DFT results

compound & space group & case & method & remark & result & expt. \\
\hline
beta-stannous selenide & Cmcm & +3% (001) biaxial strain & M06-SX & - & calculated smallest direct gap 1.019 eV & unstrained SnSe (orthorhombic (GeS-type, Pnma)): smallest direct gap = 1.07 eV (single crystal, 20 K, photoreflectance) \\
tetragonal ordered PbTe0.5S0.5 & P4/mmm & - & HSE06 & - & calculated smallest direct gap 0.487 eV & - \\
rhombohedral InGa4Al2As7 & R3m & - & r²SCAN & - & calculated smallest direct gap 0.636 eV & - \\
monoclinic HfZrMo4O16 & Pm & (001) biaxial strain, ε∥ = +1.6%, ε⊥ = 0 & HSE06 & - & calculated smallest direct gap 4.871 eV & - \\
rhombohedral PbZnTe2 & R3m & +2% (0001) biaxial strain & evGW0@r²SCAN & - & calculated smallest direct gap 1.410 eV & - \\
orthorhombic Cd8SSe2Te5 & Pmm2 & - & AM05 & - & calculated smallest direct gap 0.427 eV & - \\
SbGaO3 & Pm-3m & - & LDA & - & calculated smallest direct gap 1.157 eV & - \\
Li2BaSiSTeSe2 & Cm & - & HSE06 & - & calculated smallest direct gap 2.515 eV & - \\
rhombohedral Hg2Pb3SSe4 & R3m & - & HSE06 & - & calculated smallest direct gap 1.089 eV & - \\
LiYbSe2 & R-3m & on the lattice of LiYbS2 & HSE06 & 4f levels left out & calculated smallest direct gap 3.530 eV; hole mass (harmonic mean over directions) 0.460 m_e & - \\
monoclinic Sr2Ge3Se8 & C2/m & - & HSE06 & - & calculated smallest direct gap 0.660 eV & - \\
hcp Ar & P63/mmc & - & DD-r²SCANH & - & calculated smallest direct gap 14.45 eV & Ar (fcc, Fm-3m): band gap = 14.19 eV \\
monoclinic Mg2HgZnS4 & Cm & (010) biaxial strain, ε∥ = +3%, ε⊥ = 0 & DD-RSH-CAM & - & calculated smallest direct gap 2.644 eV; median energy of the optical transitions 7.644 eV & - \\
trigonal Sr2CdZnO2S2 & P3m1 & - & HSEsol & - & calculated smallest direct gap 3.180 eV; hole mass (harmonic mean over directions) 0.578 m_e; shear modulus (Hill average) 31.17 GPa; Young's modulus (Hill average) 81.45 GPa; elastic constant C11 118.1 GPa; elastic constant C12 54.38 GPa & - \\
Ag3CuSe2 & Ibam & - & HSE06 & - & calculated smallest direct gap 1.514 eV & - \\
triclinic CH3N3O2Se & P-1 & +1.6% (010) biaxial strain & r²SCAN+D3(BJ) & - & calculated smallest direct gap 3.941 eV & - \\